MgTe (P4$_{2}$/mnm) / HSE / calculated minimum direct band gap 3.32 eV / calculated energy gap including spin-orbit interaction 3.08 eV [measured: MgTe (F-43m): band gap = 3.67 eV (2 K), band gap = 3.6 eV]
KB5C (P31) / r²SCAN / calculated minimum direct band gap 1.54 eV
NiO$_{3}$Sn (Ibca) / HSE / calculated minimum direct band gap 3.03 eV / ρ$_{calc}$ 6.62 g/cc / ΔE vs. competing phases 26 meV per atom
Bi2WO6 (Aea2) / HSE / calculated minimum direct band gap 3.55 eV / calculated energy gap including spin-orbit interaction 3.52 eV / ρ$_{calc}$ 9.11 g/cc / ΔE vs. competing phases -37 meV per atom [measured: Bi2WO6 (Pca21): density = 9.5 g/cm³]